{"compound": "PbCaSr", "space_group": "Pnma, orthorhombic", "method": "r2SCAN", "ρ [g cm⁻³]": 5.20, "decomposition energy ΔE_d (compound minus competing phases) [meV per atom]": -34, "cohesion energy [eV atom⁻¹]": 3.00}
{"compound": "Cu₃PO₄", "space_group": "P3̄m1, trigonal", "method": "HSE06", "calculated lowest direct bandgap [eV]": 2.46}
{"compound": "Sn₃Zr₅", "space_group": "P6₃/mcm, hexagonal", "method": "PBEsol", "ΔH_f [eV atom⁻¹]": -0.6, "experimental value": "formation enthalpy -569.6 kJ/mol (direct synthesis calorimetry)"}
{"compound": "rock-salt CaTe", "space_group": "Fm-3m", "method": "HSE06", "calculated lowest direct bandgap [eV]": 3.51}